With r2SCAN+rVV10, we obtain for monoclinic SnCl₄·3H₂O (#14) a cell volume per atom of 14.3 Å³ per atom. As measured, it has a volume of 14.96 Å³/atom (150 K, diffraction).

Calculations on orthorhombic Mo₈VTa₃ (#71) with DFT-r2SCAN yield a calculated bandgap energy of 0.00 eV.

With r2SCAN+rVV10, we obtain for the 121Sb nuclear gamma resonance (NGR) spectrum of monoclinic Sb₂XeF₁₂ (#4) an average Mössbauer isomer shift (IS) referenced to InSb of 9.58 mm/s.

Calculations on monoclinic Th₂NaK₃Se₆ (#12) with r2SCAN+rVV10 yield a mean net atomic charge of K from Bader analysis of 0.80 e, a mean net atomic charge of Na from Bader analysis of 0.86 e, a mean net atomic charge of Th from Bader analysis of 2.24 e and a mean net atomic charge of Se from Bader analysis of -1.29 e.

With r2SCAN+rVV10, we obtain for HfSbTe (Immm) a cell volume per atom of 25.1 Å³ per atom.

With r2SCAN+SOC, we obtain for monoclinic BiNaCl₄ (#15) a spin splitting of the valence band of 0.00 meV, a valence-band spin-splitting coefficient α of 0.00 eV Å, a conduction band spin-splitting energy of 0.00 meV and a linear spin-splitting coefficient of the conduction band of 0.00 eV Å.

Calculations on double perovskite ReCoBa₂O₆ with r2SCAN+U yield a shear modulus of 63.3 GPa, an elastic modulus (E) of 165 GPa, a Poisson's ratio σ of 0.30, a mass per unit volume of 7.71 g cm⁻³, a bulk modulus (K) of 141 GPa and a Ranganathan–Ostoja-Starzewski anisotropy index of 0.69.

With DFT-HSE06, we obtain for monoclinic TcHg₂Br₈ (#12) a calculated direct band gap of 2.17 eV.

Calculations on triclinic C₉H₁₂ClCuN₅O₆ (#2) with r2SCAN+rVV10 shifted to the HSE06 gap yield a n∞ of 1.75, a high-frequency dielectric constant ε∞ of 3.06, a n at 589 nm of 1.80, a long-wavelength refractive-index anisotropy of 0.423, a birefringence at 589 nm of 0.483 and an Abbe value of 21.

With DFT-r2SCAN, we obtain for cubic NpB₆ (#221) an optical absorption per unit volume of a small spherical particle in water between 400 and 700 nm of 17 μm²/μm³ and an optical absorption per unit volume of a small spherical particle in water between 700 and 1350 nm of 5.8 μm²/μm³.

Calculations on tetragonal ZnFe₉Ge₂ (#139) with DFT-r2SCAN yield a plasma frequency ωp of 5.19 eV, an rms Fermi velocity ⟨v_F²⟩^(1/2) of 5.09 ×10⁵ m/s, a product of electrical resistivity ρ and carrier mean free path λ of 11.3 ×10⁻¹⁶ Ω m², a lowest free-carrier plasma energy of 4.92 eV, a maximum plasma frequency of 5.33 eV and a product of bulk resistivity and mean free path (ρ0λ) along the optimal axis of 10.1 ×10⁻¹⁶ Ω m².

With r2SCAN+rVV10, we obtain for monoclinic HgPbCl₄ (#15) a calculated direct band gap of 3.23 eV and a calculated electronic band gap Eg with SOC included of 2.96 eV.

Calculations on cubic Sn₂Ba (#227) with DFT-r2SCAN yield a L* value of 81, a CIE a* of 5, a CIELAB yellow-blue coordinate b* of 8 and a CIELAB chroma C* of 9.

Calculations on tetragonal PaMn₂O₆ (#139) with r2SCAN+U yield a L* value of 53, a CIE a* of -1, a CIELAB yellow-blue coordinate b* of 1 and a CIELAB chroma C* of 1.

Calculations on K2HgBrCl3 (R-3m) with r2SCAN+rVV10 yield a zz component of the Br electric-field-gradient tensor in its principal axis system of 32.8 ×10²¹ V/m², an asymmetry parameter of the electric field gradient at Br of 0.00, a magnitude of the Br quadrupole coupling constant of 245 MHz, a position of the highest-frequency peak in the bromine NQR spectrum of 123 MHz, a zz component of the Cl electric-field-gradient tensor in its principal axis system of 14.2 ×10²¹ V/m² and an asymmetry parameter of the electric field gradient at Cl of 0.04.

Calculations on monoclinic Nd₂K₃SbTe₆ (#12) with r2SCAN+rVV10 yield a shortest Sb–Te distance of 3.09 Å, a shortest Nd–Te distance of 3.18 Å and a shortest K–Te distance of 3.48 Å.